formula & symmetry & case & method & result & lab value \\
\hline
Co$_3$O$_4$ & Cmmm & - & DFT (r2SCAN) & calculated density 6.12 g cm⁻³; energy relative to competing phases 53 meV per atom; crystal binding energy relative to isolated atoms 4.96 eV/atom & Co3O4 (Fd-3m): density = 6.07 g/cm³ (288 to 298 K), cohesive energy = 3162 kJ/mol (standard enthalpy of atomisation at 298 K) \\
β-VNaO$_3$ & - & - & hybrid DFT (HSE06) & theoretical direct gap E$_g$^dir 4.71 eV & VNaO3 (C2/c): band gap = 3.1 eV (powder, 295 K, diffuse reflectance) \\
BaLa2Zn3Sn3 & P63/mmc & - & DFT (r2SCAN) & calculated density 6.36 g cm⁻³; energy relative to competing phases 26 meV per atom; crystal binding energy relative to isolated atoms 3.38 eV/atom; electronic density of states at the Fermi level N(E$_F$) 0.54 per eV per atom & - \\
Eu2CdN2 & I4/mmm & - & DFT (r2SCAN) & maximum on-site magnetic moment 6.32 Bohr magnetons; μ$_{0M}$ 0.00 T; absolute DOS spin polarization at E$_F$ 0.0 %; energy of the lowest non-ferromagnetic order relative to the ferromagnetic state -2 meV per magnetic atom & - \\
LiSrVO4 & I-4 & ion: Li, by: vacancy & the learned potential PET-MAD (on structures that it relaxed and DFT didn't) & activation energy for Li vacancy hopping (machine-learned force field) 2.06 eV; ML-potential V_Li diffusion barrier E$_{mig}$ for transport in all three directions 2.06 eV & - \\
SrMnCl4 & I41/a & compare: mixture & DFT (LDA) & LDA equilibrium volume 23.87 Å³ per atom; E$_{form}$ calculated within the LDA -1.864 eV/atom; LDA max. site moment 4.05 Bohr magnetons & - \\
Cu$_3$CsSe$_2$ & P-3m1 & compare: mixture & PBEsol against the same mixture & energy above the competing phase assemblage at the GGA-PBEsol level 75 meV per atom & - \\
MgHg3Se4 & P-4m2 & - & r2SCAN+rVV10 & average volume per atom 28.2 Å³ per atom & - \\
ThPdGa & P-62m & - & DFT (r2SCAN) & total magnetic moment per atom 0.00 Bohr magnetons per atom & - \\
BeIr$_3$Gd$_2$Si$_4$ & P-4m2 & - & DFT (r2SCAN) & total magnetic moment per atom 0.00 Bohr magnetons per atom & - \\
IrSnNa$_3$O$_5$ & C2/m & - & DFT (r2SCAN) & E$_f$ -1.60 eV/atom & - \\
SnHgPd & F-43m & - & DFT (r2SCAN) & modulus of rigidity (G) 14.1 GPa; Young's modulus 39.9 GPa & - \\